First-principles data

IrGe [Pnma] / PBEsol / formation energy per atom -0.3 eV atom⁻¹ [experiment: formation enthalpy -66.21 kJ/mol (direct synthesis calorimetry)]
rock-salt SrTe [Fm-3m], on the r2SCAN+rVV10 structure / G0W0@PBE / computed lowest direct bandgap 3.86 eV [experiment: smallest direct gap 3.6 eV (optical spectroscopy)]
2H-SnS₂ [P3̄m1], geometry from r2SCAN plus rVV10 nonlocal correlation / an optimally tuned hybrid with spin-orbit coupling / computed band gap E_g 2.5 eV [experiment: band gap 2.48 eV (2H polytype, hexagonal layered, single crystal, 0 K, FTIR optical absorption)]
rutile TiO₂ [P4₂/mnm], based on the r2SCAN crystal structure / r2SCANh / computed band gap E_g 3.1 eV [experiment: band gap 3.0 eV (rutile, direct)]
Pr₂Te₄O₁₁ [C2/c] / r2SCAN / lattice parameter a 12.756 Å / cell length b 5.283 Å / c-axis lattice parameter 16.475 Å / β 105.44 degrees
kyawthuite (BiSbO₄) / PBEsol, harmonic, on the crystal relaxed again in that / highest zone-center phonon frequency with LO-TO splitting 734 cm-1
hcp Zn [P6₃/mmc] / r2SCAN0 / cell volume per atom 15 Å³/atom [experiment: volume 15.21 Å³/atom (diffraction)]
zinc blende CdTe [F4̄3m] / RPBE (remark: of the electrons alone, at long wavelengths) / refractive index n 2.97 / birefringence 0.000 [experiment: refractive index 2.84 (at 1000 nm, 295 K)]
Fe₅Tb₃O₁₂ garnet / LAK / isotropic shear modulus 77.7 GPa / isotropic modulus of elasticity E 201 GPa / polycrystalline Poisson's ratio ν 0.292 / elastic stiffness coefficient c11 265 GPa / elastic stiffness coefficient c12 109 GPa / elastic stiffness coefficient c13 109 GPa
fayalite (Fe₂SiO₄) / B3LYP / Fe spin moment 3.47 μB [experiment: ordered moment 3.88 μB (fayalite, for Fe, 10 K, M1 site, canted, neutron diffraction)]
cubic perovskite TiBaO₃ / vdW-DF2 / isotropic shear modulus 99.2 GPa / isotropic modulus of elasticity E 244 GPa / polycrystalline Poisson's ratio ν 0.230 / elastic stiffness coefficient c11 256 GPa / elastic stiffness coefficient c12 98.3 GPa / elastic stiffness coefficient c13 98.3 GPa [experiment: Young's modulus 120 GPa (cubic, ceramic, above Tc), C11 214 GPa (cubic), C12 140 GPa (cubic); TiBaO3 (P4mm): shear modulus 38 GPa (ceramic, 298 K, about 99% dense, ultrasonic); TiBaO3 (tetragonal, P4mm): Poisson's ratio 0.332 (polycrystal, 293 K)]
chalcopyrite AlAgS₂ [I4̄2d] / BLYP / lattice parameter a 5.858 Å / c-axis lattice parameter 10.648 Å [experiment: a = 5.707, c = 10.28 Å (chalcopyrite, 298 K)]
perovskite ZrBaS₃ / LDA / cell volume per atom 24 Å³/atom
Bi₄Pb₇Se₁₃ [C2/m] / BEEF-vdW / formation energy per atom -0.5 eV atom⁻¹
cubic V₄GaSe₈ / r2SCAN+D4 / formation energy per atom -0.9 eV atom⁻¹
WMnO₄ [P2/c] / HSEsol / computed band gap E_g 3.3 eV
anglesite (PbSO₄), based on the r2SCAN crystal structure / diffusion Monte Carlo / cohesive energy (E_c) 4.41 eV atom⁻¹ [experiment: cohesive energy 2390.4 kJ/mol (standard enthalpy of atomisation at 298 K)]
covellite CuS [P6₃/mmc] / B3LYP / cell volume per atom 18 Å³/atom [experiment: volume 16.82 Å³/atom (55 K, diffraction)]
HgIn2S4 [Fd-3m] / BEEF-vdW / cell volume per atom 25 Å³/atom [experiment: volume 22.57 Å³/atom (diffraction)]
cubic perovskite ZrCaO₃ / PET-OMATPES (a learned potential that was trained on r2SCAN), at its own relaxed structure and not DFT's / cell volume per atom 14 Å³/atom [experiment: volume 12.99 Å³/atom (diffraction)]
Ag2MoI4O14 [C2/c] / HSE06+D3 / computed band gap E_g 3.5 eV
Cd₃Cs₂Te₄ [Ibam] / LDA / cell volume per atom 35 Å³/atom [experiment: volume 37.08 Å³/atom (diffraction)]
Ti₅Ge₃ [P6₃/mcm] / vdW-DF3-opt2 / net magnetization 0.0 μ_B/atom
Ba3MgTa2O9 [P-3m1] / BLYP / formation energy per atom -3.1 eV atom⁻¹